First-principles data

Sc2AlN3 (I4/mmm), +0.75% uniaxial strain along [001] / DFT-LDA / calculated Eg^dir 0.304 eV
CaC2-type BaO2, +3% shear strain between [001] and [110] / HSE / calculated Eg^dir 3.797 eV / total energy per atom referenced to zero strain 1.501 meV/atom / shear stress 1.000 GPa
ordered MgPb2Se2.5Te0.5 (P3m1) / vdW-DF / calculated Eg^dir 1.494 eV
Rb2ScCl5 (P4/mmm) / SCAN+rVV10 / calculated Eg^dir 3.820 eV
gamma-TeO2, +4.5% shear strain between [010] and [001] / optB88-vdW (remark: doubtful: it relaxed to a cell whose proportions differ from the given one's by over 8%) / calculated Eg^dir 2.841 eV [measured: unstrained TeO2 (alpha-TeO2 (paratellurite), P41212): smallest direct gap = 3.79 eV (powder, diffuse reflectance spectroscopy)]
BeHgS2 (P-4m2), -2.25% uniaxial strain along [001], other dimensions held / HSE / calculated Eg^dir 2.094 eV
Mg2Ga2O5 (R3m) / HSE12 / calculated Eg^dir 4.810 eV
Ga2Si2O7 (Fd-3m), on the lattice of In2Si2O7 / r2SCAN+rVV10 / calculated Eg^dir 1.976 eV
Ba2ZnF6 (P-3m1) / HSE / calculated Eg^dir 8.177 eV
MoN2 (P-6m2) / HSE / calculated Eg^dir 1.879 eV
beta-Si3N4, -1.5% uniaxial strain along [11-20] / r2SCANh / calculated Eg^dir 5.962 eV [measured: unstrained Si3N4 (cubic spinel, Fd-3m): band gap = 4.8 eV (powder, soft X-ray absorption and emission spectroscopy)]
InCl2Br (C2/m), +4.5% shear strain between [010] and [001] / HSE06+D3 / calculated Eg^dir 4.577 eV / total energy per atom referenced to zero strain 1.596 meV/atom / shear stress 0.217 GPa
TlAlPAs (R3m) / MS2 / calculated Eg^dir 0.490 eV
Na4HClBr2 (P2/m) / SOGGA / calculated Eg^dir 3.745 eV
Rb3Al2GaBi3H3 (R3), +3% uniaxial strain along [1-100] / HSE / calculated Eg^dir 0.662 eV / total energy per atom referenced to zero strain 3.711 meV/atom / σ_uniaxial (tensile > 0) 1.394 GPa
CdZn2S3 (I-4m2), +1.5% biaxial strain in the (001) plane / r²SCAN / calculated Eg^dir 2.134 eV
KNbO3 (P4mm) / GGA-PBEsol / calculated Eg^dir 2.411 eV
AsNS2F6 (C2/m) / optB88-vdW / calculated Eg^dir 2.315 eV
Li3TaSe2Te2 (Cmm2), +1.5% uniaxial strain along [010], other dimensions held / HSE / calculated Eg^dir 3.124 eV
MgCdZnO3 (P3m1), -1.5% biaxial strain in the (0001) plane, other dimensions held / B1WC / calculated Eg^dir 1.832 eV
ordered HfS1.5Se0.5 (Pm) / DD-PBE0 / calculated Eg^dir 1.697 eV
RbLiZrF6 (P312), on the lattice of CsLiZrF6 / HSE / calculated Eg^dir 9.170 eV
ordered MgSiP0.5Sb0.5As (C2), -1.5% biaxial strain in the (001) plane / DD-RSH-CAM / calculated Eg^dir 1.544 eV
tetragonal zircon BiVO4 (I41/amd), +1.6% uniaxial strain along [100] / DFT-LDA / calculated Eg^dir 2.669 eV